trigonal MgCd3S2Se2 (space group P3m1) by PET-OMAD-S (machine-learned potential) => mean atomic volume 26 Å³/atom
orthorhombic Hf3ZrN4 (space group Imm2) by r²SCAN => density of states within about 0.2 eV of the Fermi energy 0.233 states/eV per atom
trigonal Ge3Si2C (space group P3m1) by GFN1-xTB (tight binding) => calculated bandgap energy 0.0 eV
triclinic AuO2F6 (space group P-1) by PBEsol+D3(BJ) (remark: doubtful: the average over energy may be far from the value at the Fermi level itself, and can even change the other way) => density of states within about 0.2 eV of the Fermi energy 0.936 states/eV per atom
hexagonal Ta2Nb3N5 (space group P-6m2), (0001) biaxial strain, ε = +1.6% by GGA-PBEsol (remark: doubtful) => density of states within about 0.2 eV of the Fermi energy 0.090 states/eV per atom
trigonal PbHgS2 (space group P3m1) by GGA-PBEsol => m_e* 0.18 m0
La4Mn3FeSi4 (space group Pmm2) by GGA-PBEsol => density of states within about 0.4 eV of the Fermi energy 0.883 states/eV per atom, spin polarization near the Fermi level -36.72 %, maximum spin magnetic moment on a single atom 1.940 μ_B
NiPt (space group P3m1), spins ferromagnetic by revPBE => formation enthalpy 0.0 eV per atom [measured: NiPt (P4/mmm): formation enthalpy = -19 kJ/mol (298 K, calorimetry)]